Compound, Symmetry, System, expt., Functional, Remark, Result
InGaSeTe, -, "Va_In[0] in a sheet, 36-atom cell", -, DFT (PBEsol), doubtful, work function 4.98 eV
(11-20) NiAgIn3 surface, "P3m1, no. 156", 7.0 Å film, -, PET-OMat-S (machine-learned potential), -, surface formation energy 0.58 J m-2
PtSn4, Ccce, "Pd substituting for Pt, 16.7% Pd", -, DFT (PBE), -, electronic density of states near the Fermi level (within about 0.4 eV) 0.398 states/eV per atom
TiCuAl3, P3m1, "(11-20) surface, 6.2 Å film", -, PET-OMat-S (machine-learned potential), -, surface formation energy 1.26 J m-2
(001) ZnSnO3 surface, "C2/m, no. 12", 11.6 Å film, -, MACE-MPA-0 (machine-learned potential), -, surface formation energy 0.61 J m-2
Ga3P2As, Imm2, "(010) surface, 5.8 Å film", -, PBE+SOC, -, E_vac − E_CBM 4.94 eV
BiSbSe2Te, "R3m, no. 160", -, "BiSbSe2Te (alloy, R-3m): band gap = 0.16 eV (300 K, onset of infrared transmittance)", optB88-vdW, -, calculated bandgap 0.38 eV
GeSiO4, P-421m, "(100) surface, 6.5 Å film", -, DFT (PBE), -, surface formation energy 0.81 J m-2
Li4La4SiGe5, "Cm, no. 8", -, -, DFT (PBEsol), -, average distance from Ge to its 3 nearest neighbors 2.573 Å; average distance from Si to its 3 nearest neighbors 2.488 Å
(001) NaCl surface, -, 11.2 Å film, NaCl (Fm-3m): electron affinity = 0.8 eV (published photoelectric threshold minus luminescence-excitation gap), SCAN, -, E_vac − E_CBM 1.16 eV
TcNi3, Pm-3m, -, -, DFT (r2SCAN), doubtful, average volume per atom 11.7 Å3/atom
hcp Co, P63/mmc, "(0001) surface, 11.9 Å film", -, DFT (PBEsol), -, mean NN distance 2.397 Å; distance between the top and bottom atomic planes of the slab 9.833 Å; shortest interatomic distance 2.390 Å
(001) pyrite-type SiP2 surface, -, 8.5 Å film, -, optB86b-vdW, doubtful: it includes the strain energy of another functional's geometry, surface formation energy 0.81 J m-2
(11-20) wurtzite CdSe surface, -, 4.3 Å film, -, DFT (PBE), doubtful: it includes the strain energy of another functional's geometry, surface formation energy 0.20 J m-2
Al6As5Sb, "P3m1, no. 156", -, -, DFT (PBE), -, lattice parameter along the a axis 4.111 Å; c 20.16 Å
(11-20) SrCdZnAs2 surface, "P3m1, no. 156", 6.5 Å film, -, DFT (PBEsol), -, calculated lowest direct band-gap energy E_dir 0.393 eV
ZrSnS4, "Imma, no. 74", "Sn_S[0] (next to 2 Sn and 1 Zr), 24-atom cell, from the pure elements", -, DFT (PBEsol), -, energy of formation 0.04 eV
LiAgBa2F6, "Fm-3m, no. 225", -, -, SevenNet-l3i5 (machine-learned potential), -, highest Gamma-point phonon wavenumber of the calculated cell 481.9 cm⁻¹
ScInAl2O6, P-3m1, "(10-10) surface, 11.2 Å film", -, DFT (PBEsol), -, mean NN distance 1.899 Å; distance between the top and bottom atomic planes of the slab 10.49 Å; shortest interatomic distance 1.755 Å
(001) cubic SnO2 surface, "Pa-3, no. 205", 5.2 Å film, "bulk SnO2 (tetragonal, P42/mnm): band gap = 3.6 eV", DFT (PBE), -, calculated lowest direct band-gap energy E_dir 1.044 eV
Suzuki-type Li6MgCl8, Fm-3m, "neutral Cl vacancy (5-fold site), 30-atom cell, from the pure elements", -, DFT (PBEsol), -, energy of formation 4.52 eV
Al4SnO8, "C2/m, no. 12", "Va_O[0] (next to 4 Al), 39-atom cell, from the pure elements", -, SevenNet-l3i5 (machine-learned potential), -, energy of formation 7.17 eV
Cd3SSe2, Cm, -, -, DFT-LDA, -, calculated largest Eg near the Fermi energy 0.476 eV; calculated energy separation between the highest filled and lowest empty states 0.476 eV
Cd2Zn2SeTe3, Pmm2, -, -, DFT-LDA, doubtful: it includes the strain energy of another functional's geometry, ΔHf -0.37 eV/atom